Simulation summary

According to PBE+D3(BJ), ordered GaTe0.5Se0.5 [P-6m2, no. 187] (-0.8% uniaxial strain along [11-20]) has a unit-cell edge length c of 16.32 Å, a mass per unit volume of 5.288 g/cm^3, a mean nearest-neighbour distance of 2.514 Å, a minimum distance from Ga to its nearest neighbors of 2.438 Å, a distance from gallium to the furthest atom in its first coordination sphere of 2.640 Å and a ⟨ε_⊥⟩ of 0.189 %. At the MS2 level, AgF4K2 [I4/mmm, no. 139] shows a DOS near E_F (about ±0.2 eV) of 0.346 states/eV per atom. According to MACE-MPA-0 (machine-learned potential), Al2As3Ga3Sb2 [R3m, no. 160] has a lowest zone-centre optic mode frequency (negative when imaginary) of 37.68 1/cm. At the PET-MAD-S 1.6 (machine-learned potential) level, Al3Ga3N4As2 [P3m1] shows a lowest zone-centre optic mode frequency (negative when imaginary) of 49.67 1/cm. At the HSE06@PBE level, gamma-GaSe (+2% biaxial strain in the (0001) plane, other dimensions held) shows a calculated E_g (direct) of 1.232 eV. In experiments on unstrained GaSe (R3m), the band gap is 2.0 eV. At the r2SCAN meta-GGA level, CuNi4GaSe8 [F-43m] (+1.5% biaxial strain in the (110) plane) shows a DOS near E_F (about ±0.4 eV) of 0.579 states/eV per atom. At the MACE-MPA-0+D3(BJ) (machine-learned potential) level, trigonal Br9Cs3Sb2 (+2% uniaxial strain along [1-100], other dimensions held) shows an E_strain of 0.918 meV per atom and a σ_uniaxial (tensile > 0) of 0.393 GPa. According to optB86b-vdW, a 2D form of CrNbSe4 has a DOS near E_F (about ±0.2 eV) of 0.429 states/eV per atom, a spin polarization near E_F of 10.68 % and a max. atomic spin moment m_s of 2.578 Bohr magnetons. At the GW (G0W0 from PBEsol) level, HfMgO3 [P4mm, no. 99] shows a calculated E_g (direct) of 3.846 eV. At the DFT (PBEsol) level, FeNi [R-3m, no. 166] shows an a of 2.481 Å, a unit-cell edge length c of 12.24 Å, a mass per unit volume of 8.748 g/cm^3 and a mean nearest-neighbour distance of 2.481 Å. Experimentally, FeNi (tetrataenite, P4/mmm) has a density of 8.275 g/cm³ (calculated from cell). At the r2SCAN meta-GGA level, Sr2HfFeO6 [Fm-3m] (remark: doubtful) shows an a of 7.843 Å and a mean nearest-neighbour distance of 2.075 Å. At the optB86b-vdW level, WRu3O8 [P2/m] (+3% biaxial strain in the (001) plane) (remark: doubtful: the average over energy may be far from the value at the Fermi level itself, and can even change the other way) shows a DOS near E_F (about ±0.4 eV) of 0.641 states/eV per atom.